Crystal; Symmetry; System; Functional; Result; expt.
tetragonal YSc3InN5; I4mm; C replacing N (C_N) (next to 2 Sc and 4 Y), on 1 of 25 sublattice sites; DFT-PBEsol; "a-axis lattice constant 3.260 Å; length of lattice vector c 22.97 Å; average distance from the dopant site to its 6 nearest neighbors 2.351 Å; atomic volume change ΔΩ/Ω0 0.469 %"; -
tetragonal Ag2PbSnSe4; I-4; In replacing Sn (In_Sn), on 1 of 4 sublattice sites; DFT-PBEsol; "a-axis lattice constant 6.099 Å; length of lattice vector c 12.61 Å; average distance from the dopant site to its 4 nearest neighbors 2.606 Å; atomic volume change ΔΩ/Ω0 -0.712 %"; -
B4 magnesium sulfide; -; -; DFT-PBE; "a-axis lattice constant 4.050 Å; length of lattice vector c 6.486 Å; density 2.031 g/cm^3; mean nearest-neighbour distance 2.463 Å; average distance from Mg to its 4 nearest neighbors 2.465 Å"; MgS (Fm-3m): density 2.68 g/cm³ (pycnometry)
PbSb2Te4; -; Ag replacing Pb (Ag_Pb) in a sheet, on 1 of 4 sublattice sites; DFT-PBEsol; "a-axis lattice constant 4.273 Å; distance between the outermost atomic planes 11.08 Å; average distance from the dopant site to its 6 nearest neighbors 2.990 Å; change in the in-plane area per atom -1.470 %"; -
monoclinic TeSe; C2; -; DFT-PBE; "a-axis lattice constant 13.48 Å; cell parameter along the b axis 4.437 Å; length of lattice vector c 7.862 Å"; -
nevskite (bismuth monoselenide); -; Pb replacing Bi (Pb_Bi) (site 3 of 3), 16.7% Pb doping; PBE+D3(BJ); "a-axis lattice constant 4.158 Å; length of lattice vector c 23.13 Å; average distance from the dopant site to its 6 nearest neighbors 3.074 Å; atomic volume change ΔΩ/Ω0 -0.852 %"; -
CuPt-ordered In2PAs; R3m; Pb substituting for In (next to 1 As and 3 P), 1 in 14; DFT-PBEsol; "a-axis lattice constant 4.255 Å; average distance from the dopant site to its 4 nearest neighbors 2.722 Å; atomic volume change ΔΩ/Ω0 1.631 %"; -
pyrite-type nickel disulfide; -; -; DFT-PBEsol; "a-axis lattice constant 5.521 Å; density 4.848 g/cm^3; mean nearest-neighbour distance 2.164 Å; minimum interatomic distance 2.085 Å"; a = 5.67 Å (pyrite type), density 4.45 g/cm³ (vaesite, calculated from X-ray cell)
rhombohedral RuCo3Si4; R3; Pt replacing Co (Pt_Co), on 1 of 12 sublattice sites; DFT-PBE; "a-axis lattice constant 6.426 Å; length of lattice vector c 7.897 Å; average distance from the dopant site to its 13 nearest neighbors 2.663 Å; atomic volume change ΔΩ/Ω0 1.747 %"; -
triclinic Si2GeN4; P1; -; DFT-PBE; "a-axis lattice constant 5.772 Å; cell parameter along the b axis 7.949 Å; length of lattice vector c 7.982 Å"; -
tetragonal Ti2Ru3RhAl2; P4/mmm; Mn replacing Rh (Mn_Rh), on 1 of 4 sublattice sites; DFT-PBEsol; "a-axis lattice constant 3.025 Å; length of lattice vector c 11.96 Å; average distance from the dopant site to its 14 nearest neighbors 2.795 Å; atomic volume change ΔΩ/Ω0 -0.840 %"; -
tetragonal MoCo2; I41/amd; W replacing Mo (W_Mo), (001)-oriented, in-plane biaxial strain of -1.2%, 1 of 8 sites doped; DFT-PBEsol; "a-axis lattice constant 4.572 Å; length of lattice vector c 6.586 Å; average distance from the dopant site to its 16 nearest neighbors 2.727 Å; atomic volume change ΔΩ/Ω0 -0.002 %"; -
hexagonal TaNbC2; P-6m2; -; DFT-PBEsol; "a-axis lattice constant 3.681 Å; length of lattice vector c 4.396 Å; density 9.587 g/cm^3; mean nearest-neighbour distance 2.125 Å; minimum interatomic distance 2.125 Å"; -
orthorhombic TaNbP2; Imm2; -; DFT-PBE; "a-axis lattice constant 3.332 Å; cell parameter along the b axis 3.348 Å; length of lattice vector c 11.44 Å"; -
HfZrGe2S2; P4mm; -; DFT (r2SCAN); "a-axis lattice constant 3.626 Å; length of lattice vector c 7.997 Å"; -
orthorhombic Si7C6Ge; Imm2; In replacing Si (In_Si) (site 3 of 4), 7.14% In doping; DFT-PBE; "a-axis lattice constant 3.163 Å; cell parameter along the b axis 23.00 Å; length of lattice vector c 4.629 Å; average distance from the dopant site to its 4 nearest neighbors 2.199 Å; atomic volume change ΔΩ/Ω0 3.896 %"; -
rhombohedral MgZnSe2; R-3m; -; DFT (r2SCAN); "a-axis lattice constant 3.819 Å; length of lattice vector c 18.69 Å; density 5.227 g/cm^3; mean nearest-neighbour distance 2.684 Å; minimum interatomic distance 2.669 Å"; -
bismuthinite (Bi2S3); Pnma; -; PBE+D3(BJ); "a-axis lattice constant 11.14 Å; cell parameter along the b axis 3.977 Å; length of lattice vector c 10.96 Å; density 7.032 g/cm^3; mean nearest-neighbour distance 2.688 Å; mean interlayer distance 5.571 Å"; a = 11.316, b = 3.971, c = 11.178 Å (diffraction, on the paper's own axes), density 6.81 g/cm³ (bismuthinite, mineral, from specific gravity)
tetragonal LiBGeO4; I-4; biaxially strained by -1.2% in the (001) plane; DFT-PBEsol; "a-axis lattice constant 4.456 Å; length of lattice vector c 6.984 Å"; unstrained LiBGeO4 (I-4): a = 4.502, c = 6.901 Å (diffraction)
trigonal C5Si; P3m1; As replacing C (As_C) (site 5 of 5), +0.75% (0001) biaxial strain ({111} of the parent cubic lattice), 1 out of 45 replaced; DFT-PBEsol; "a-axis lattice constant 2.735 Å; length of lattice vector c 6.857 Å; average distance from the dopant site to its 3 nearest neighbors 1.905 Å; atomic volume change ΔΩ/Ω0 1.692 %"; -
SiO2 (silica); -; film with its surfaces parallel to the (10-10) planes, thickness: approx. 7 Å; DFT-PBEsol; "a-axis lattice constant 4.950 Å; cell parameter along the b axis 5.442 Å; mean nearest-neighbour distance 1.565 Å; distance between the outermost atomic planes 6.189 Å"; -
GaAl5As6; Pmm2; Se substituting for As (site 3 of 4), 1 in 24; DFT (r2SCAN); "a-axis lattice constant 4.024 Å; cell parameter along the b axis 12.03 Å; length of lattice vector c 5.672 Å; average distance from the dopant site to its 4 nearest neighbors 2.562 Å; atomic volume change ΔΩ/Ω0 0.100 %"; -
B2 nickel monoaluminide; -; -; DFT-PBEsol; "a-axis lattice constant 2.862 Å; density 6.066 g/cm^3; mean nearest-neighbour distance 2.479 Å; minimum interatomic distance 2.479 Å"; a = 2.887 Å (B2 (CsCl type), stoichiometric), density 5850 kg/m³
trigonal Ga3As2Sb; P3m1; Ge replacing Sb (Ge_Sb), on 1 of 4 sublattice sites; DFT-PBEsol; "a-axis lattice constant 4.083 Å; length of lattice vector c 10.11 Å; average distance from the dopant site to its 4 nearest neighbors 2.436 Å; atomic volume change ΔΩ/Ω0 -2.231 %"; -
tetragonal Ba2TiSnO6; P4mm; Bi replacing Sn (Bi_Sn), on 1 of 4 sublattice sites; DFT-PBEsol; "a-axis lattice constant 5.755 Å; length of lattice vector c 4.182 Å; average distance from the dopant site to its 6 nearest neighbors 2.178 Å; atomic volume change ΔΩ/Ω0 2.468 %"; -
tetragonal Hf2N2O; I4/mmm; -; DFT (r2SCAN); "a-axis lattice constant 3.981 Å; length of lattice vector c 10.82 Å"; -
monoclinic In5P4Sb; Cm; -; DFT-PBE; "a-axis lattice constant 7.447 Å; cell parameter along the b axis 4.299 Å; length of lattice vector c 17.82 Å"; -
hexagonal WP (tungsten phosphide); P-6m2; -; DFT-PBEsol; "a-axis lattice constant 3.212 Å; length of lattice vector c 3.191 Å"; -
Bi2O2Se; I4/mmm; -; DFT-PBE; "a-axis lattice constant 3.927 Å; length of lattice vector c 12.41 Å"; a = 3.88, c = 12.16 Å (tetragonal layered)
fluorite-type PtAl2; Fm-3m; In substituting for Al, 1 in 16; DFT-PBEsol; "a-axis lattice constant 5.930 Å; average distance from the dopant site to its 4 nearest neighbors 2.652 Å; atomic volume change ΔΩ/Ω0 1.731 %"; -
hexagonal MgYGa; P-62m; -; DFT (LDA); "a-axis lattice constant 7.121 Å; length of lattice vector c 4.338 Å; density 4.785 g/cm^3; mean nearest-neighbour distance 2.846 Å; minimum interatomic distance 2.748 Å"; a = 7.269, c = 4.42 Å (293 K, diffraction)
alpha-aluminium fluoride; -; -; DFT (r2SCAN); "a-axis lattice constant 4.874 Å; length of lattice vector c 12.48 Å"; a = 4.92 Å (hexagonal)